Computed values

Crystal, Symmetry, Case, Method, Calculated electronic band gap [eV], experiment
orthorhombic yttrium scandium indium nitride YSc2In2N5, No. 71, -, rev-vdW-DF2, 1.06, -
monoclinic scandium aluminum nitride ScAlN2, No. 12, "+1.6% biaxial strain in the (010) plane, other dimensions held", LDA, 0.71, -
rhombohedral Al5PAs4, No. 160, +1% biaxial strain in the (0001) plane, PBE, 1.46, -
cubic strontium indium vanadium oxide Sr2InVO6, No. 225, on the lattice of Sr2InTaO6, PBE, 1.48, -
YNi2B2C, I4/mmm, -, vdW-DF-cx, 0.00, "band gap = 0 eV (a metal, no gap)"
stannite copper cadmium tin selenide, -, -, PBE, 0.00, band gap = 0.98 eV
2H β-gallium selenide, -, -, LDA, 0.85, band gap = 2.0 eV
monoclinic tungsten platinum selenide WPtSe4, No. 10, -, HSEsol, 0.00, -
tetragonal LaCuOSe (lanthanum copper oxyselenide), No. 129, +2% biaxial strain in the (110) plane, HSE06, 2.59, "unstrained LaCuOSe (tetragonal, P4/nmm): band gap = 2.82 eV (direct)"
trigonal WGeSi2O8, No. 156, -, PBE0@PBE, 4.34, -
NaLiNb2Se6, R32, at 1.5 GPa, PBE, 0.00, -
ZrPtS2Se2, Pm, -, HSEsol, 0.83, -